r2SCAN predicts that In$_2$AuSn$_2$ [P3m1] has a V/N of 26 Å³ per atom.
r2SCAN gives Mg2PdPtH8 [C2/m] a V/N of 9 Å³ per atom.
CHGNet 0.3.0 (machine-learned potential) gives La$_2$NiP$_2$ [I4/mmm] (-1.5% (100) biaxial strain) a V/N of 25 Å³ per atom.
PBEsol gives TlInCl$_3$ [R3] (+1.5% (0001) biaxial strain) a V/N of 31 Å³ per atom.
LDA gives LaSeO [Cmce] a V/N of 20 Å³ per atom.
PBEsol gives Al3InAsSb3 [Cm] a V/N of 29 Å³ per atom.
PET-OMAD-S (machine-learned potential) gives chalcopyrite-type ZnSiP$_2$ a V/N of 19 Å³ per atom.
optB86b-vdW predicts that IrRhZnGa [F$\bar{4}$3m] (-3% (110) biaxial strain) has a V/N of 13 Å³ per atom.
PET-OMAD-S (machine-learned potential) gives SnO$_2$ [Ama2] a V/N of 22 Å³ per atom. In experiments on SnO2 (P42/mnm), the volume is 11.91 Å³/atom (diffraction).
HSE06 gives AlB2PAs2 [Imm2] (+3.6% uniaxial strain along [010]) a V/N of 16 Å³ per atom.
PBEsol gives Sn$_2$Pb$_3$Se$_2$Te$_3$ [R3m] a V/N of 30 Å³ per atom.
EAM (force field) gives TiMoCu [P4/nmm] (+0.75% biaxial strain in the (100) plane) a V/N of 15 Å³ per atom.